Computed values

ordered CdS₀.₂₅Te₀.₂₅Se₀.₅ (space group Pc) by GGA-PBEsol → heat of formation -0.53 eV atom⁻¹
V₂CGe MAX phase, +2.25% shear, axes [11̄00] and [112̄0] by r2SCAN meta-GGA → electron-phonon coupling strength λ 0.466, electron mean free path at 300 K 4.663 nm
cubic rhenium(VI) oxide, P = 12 GPa by PET-OMAD-S (machine-learned potential) (remark: without LO-TO splitting) → highest Γ-point phonon frequency 803 cm^-1
tetragonal zircon BiVO4 (space group I41/amd), +4.5% uniaxial strain along [001] by GGA-PBEsol → cell volume per atom 14.4 Å^3/atom [measured: unstrained BiVO4 (I41/amd): volume = 14.63 Å³/atom (diffraction)]
SnAu₂ (space group I4/mmm) by PET-OMAD-S (machine-learned potential) → cell volume per atom 19.3 Å^3/atom
SnSi₅ (space group Cmc2₁) by GGA-PBEsol (remark: without LO-TO splitting) → highest Γ-point phonon frequency 503 cm^-1
WCrSr₂O₆ double perovskite (space group I4/m) by HISS → magnetic moment 0.20 Bohr magnetons per atom
BiScO₃ (space group Cc), under biaxial strain of -3% in the (001) plane by HSE06 hybrid DFT → computed Eg (direct) 4.044 eV, energy relative to the unstrained structure 13.45 meV per atom, mean biaxial stress (tension positive) -5.449 GPa
BaSnHgO2Cl2 (space group Cm), on the lattice of SnPbHgO2Cl2 by r2SCAN meta-GGA → lowest optical-branch frequency at the BZ center (negative for an imaginary mode) 65.01 cm^-1, direction-averaged optical dielectric constant 4.300, isotropically averaged refractive index n(λ → ∞) 2.074
rutile-type zirconium(IV) oxide, under biaxial strain of +1% in the (001) plane by MS-PBEl → cell volume per atom 13.2 Å^3/atom [measured: unstrained ZrO2 (P21/c): volume = 11.72 Å³/atom (diffraction)]
epsilon-indium(II) selenide (space group P6̄m2), -3% [0001] uniaxial strain by r²SCAN+D3(BJ) (remark: without LO-TO splitting) → highest Γ-point phonon frequency 229 cm^-1 [measured: unstrained InSe (P-6m2): highest zone-centre phonon = 226 cm⁻¹ (Raman scattering)]
CdO (space group Fm-3m) by rVV10 → cell volume per atom 13.7 Å^3/atom [measured: volume = 12.95 Å³/atom (diffraction)]
β-cobalt(II) pyroarsenate (space group C2/m), P = 15 GPa by SevenNet-0 (machine-learned potential) (remark: without LO-TO splitting) → highest Γ-point phonon frequency 915 cm^-1
ZrNH (space group F-43m) by PET-OMAD-S (machine-learned potential) (remark: without LO-TO splitting) → highest Γ-point phonon frequency 1151 cm^-1
NbHf (space group Fd3̄m) by rev-vdW-DF2 → computed energy band gap 0.00 eV [measured: NbHf (phase not stated): band gap = 0 eV (a metal, no gap)]
CB4Cl6O (space group R3m), at 4.5 GPa by HSE06+D3(BJ) → computed energy band gap 5.11 eV